First-principles data

* FrLuS2 in P63/mmc, on the lattice of FrLuSe2: r2SCAN static dielectric constant 16.1
* La2GaFeO6 in R-3: PBEsol+DMFT (remark: not the ground state) largest lasting moment of a d shell in the paramagnet 4.673 μB, largest instantaneous moment of a d shell 4.704 μB
* MoNi2 in P6/mmm: HISS calculated band gap 0.00 eV
* rhombohedral GaPd$_{2}$Sr in No. 166: PBEsol resistivity times mean free path, ρλ (mean over directions) 11.24 10⁻¹⁶ Ω m², resistivity times mean free path, ρλ (in the basal plane) 8.650 10⁻¹⁶ Ω m², resistivity times mean free path, ρλ (along c) 28.11 10⁻¹⁶ Ω m², Poisson's ratio (Hill average) 0.318, longitudinal speed of sound in a polycrystal 3.695 km/s, transverse speed of sound in a polycrystal 1.909 km/s
* rhombohedral CdHg$_{3}$Se$_{2}$Te$_{2}$ in No. 160: PET-MAD-S 1.6 (machine-learned potential) (remark: without LO-TO splitting) highest zone-center phonon frequency 165 cm-1
* HfPdCuIn in F-43m: PBEsol phonon-limited resistivity at 300 K 25.6 μΩ cm
* orthorhombic Mg$_{5}$SSe$_{4}$ in No. 71: r2SCAN-L hole mass (harmonic mean over directions) 0.631 m_e
* In3GaAl2N6 in P3m1, -1.2% biaxial strain in the (0001) plane: HSE06 calculated smallest direct gap 1.560 eV, energy relative to the unstrained cell 3.978 meV/atom, mean in-plane stress, positive in tension -4.148 GPa
* hexagonal AlNbTi in No. 194: rev-vdW-DF2 density of states within about 0.2 eV of the Fermi level 0.476 states/eV per atom
* calcite-type BGaO$_{3}$: PBEsol formation energy -2.23 eV/atom
* monoclinic AgAu$_{4}$In in No. 12, uniaxial [001] strain of +1.6%, laterally clamped: optB86b-vdW density of states within about 0.2 eV of the Fermi level 0.324 states/eV per atom
* triclinic BO$_{3}$Sr in No. 1, keeping the BaBO$_{3}$ lattice: HSE06+BSE binding energy of the lowest direct exciton 3.693 eV, energy of the lowest bright exciton 4.698 eV
* L10 NiFe in P4/mmm, +2.4% shear strain between [001] and [100]: r2SCAN+SOC density of states within about 0.2 eV of the Fermi level 0.636 states/eV per atom, largest spin moment on one atom 2.923 μB, largest orbital moment on one atom, in size 0.043 μB; vs measured: unstrained Fe0.5Ni0.5 (alloy, Fm-3m): ordered moment 2.54 μB (single crystal, for Fe, 300 K, disordered, neutron scattering)
* monoclinic Al$_{3}$Cd$_{3}$OS$_{2}$Sb$_{3}$ in No. 8: MACE-MPA-0 (machine-learned potential) volume 25.9 Å³/atom
* orthorhombic C$_{3}$Si$_{7}$ in No. 44: HSE06 density of states within about 0.2 eV of the Fermi level 0.117 states/eV per atom
* tetragonal Al$_{3}$As$_{4}$In$_{2}$P in No. 119, applied [001]–[100] shear of +3.6%: r2SCAN static dielectric constant 11.8
* trigonal As$_{2}$Ga$_{3}$InSb$_{2}$ in No. 156: PBEsol formation energy -0.15 eV/atom
* rhombohedral Cd$_{5}$SSe$_{5}$Zn in No. 146, (0001) in-plane biaxial strain of +1%, no out-of-plane cell relaxation: r2SCAN+rVV10 calculated smallest direct gap 1.235 eV
* monoclinic Al$_{4}$O$_{2}$Se$_{3}$ in No. 12: HSE06 formation energy -1.31 eV/atom
* Sn3SSe2 in C2/c, on the lattice of Pb3SSe2: CAM-B3LYP calculated smallest direct gap 2.468 eV
* tetragonal BPt in No. 139: BLYP volume 14.4 Å³/atom; vs measured: BPt (P63/mmc): volume 9.91 Å³/atom (diffraction)
* rhombohedral Mg$_{6}$S$_{2}$Se$_{5}$Zn in No. 160: HSE06 calculated band gap 3.08 eV
* cubic In$_{4}$LaY in No. 216: PET-OMAD-S (machine-learned potential) longitudinal speed of sound in a polycrystal 3.691 km/s, transverse speed of sound in a polycrystal 2.044 km/s, elastic Debye temperature 230.9 K
* hexagonal GaHfPt$_{2}$ in No. 194, (11$\bar{2}$0) in-plane biaxial strain of +1.5%, no out-of-plane cell relaxation: r2SCAN mean distance to the nearest neighbour 2.659 Å, shortest distance from Hf to its first shell of neighbours 2.852 Å, longest distance from Hf to its first shell of neighbours 3.330 Å